We ran r²SCAN on Y2O2Se (space group P-3m1) and found that its volume is 17 Å³ per atom.
When Pd3Pt2ZnSe (space group Pmm2) is calculated with GGA-PBEsol, the volume is 15 Å³ per atom.
We ran r²SCAN on NaMgSb (space group #216) and found that its volume is 28 Å³ per atom. As measured, NaMgSb (P4/nmm) has a volume of 27.57 Å³/atom (diffraction).
When silicon mononitride (space group #58) is calculated with r²SCAN, the volume is 12 Å³ per atom.